DFT results

Formula	Symmetry	Method	Volume [Å³ per atom]	experiment
In2GaSbAs2	P3m1	SevenNet-l3i5 (machine-learned potential)	29.7	-
F2NaRb	P4/mmm, #123	SevenNet-l3i5 (machine-learned potential)	19.5	-
S6Sn2Ti	C2/m, #12	PBE+D3(BJ)	21.3	-
zircon-type O4PSc	I4_1/amd, #141	LDA	10.1	volume = 10.50 Å³/atom (diffraction)
WMo	Cmmm	GGA-PBE	16.0	-
AlGaInSb3	P1, #1	PET-OMAD-S (machine-learned potential)	30.6	-
anatase (O2Ti)	-	GGA-PBEsol	11.3	volume = 11.36 Å³/atom (diffraction)
Br4Cl4HfZr	P2, #3	MACE-MPA-0+D3(BJ) (machine-learned potential)	30.1	-
Pt2SSe3	P3m1	LDA	18.9	-
guanajuatite (Bi2Se3)	-	rVV10	29.6	volume = 28.11 Å³/atom (diffraction)
GeO8Si2Sn	Immm, #71	vdW-DF	10.0	-
rocksalt BrTl	Fm-3m, #225	GGA-PBE	38.5	BrTl (Pm-3m): volume = 31.52 Å³/atom (diffraction)
Ca3MgF8	Pm-3m	PET-MAD-S 1.6 (machine-learned potential)	12.6	-
CuS2	Pa-3, #205	GGA-PBEsol	15.6	volume = 16.17 Å³/atom (diffraction)
InTe	Fm-3m, #225	PBE+D3(BJ)	29.6	volume = 29.22 Å³/atom (diffraction)
CsCl-type CsI	Pm-3m	GGA-PBEsol	46.0	volume = 47.62 Å³/atom (diffraction)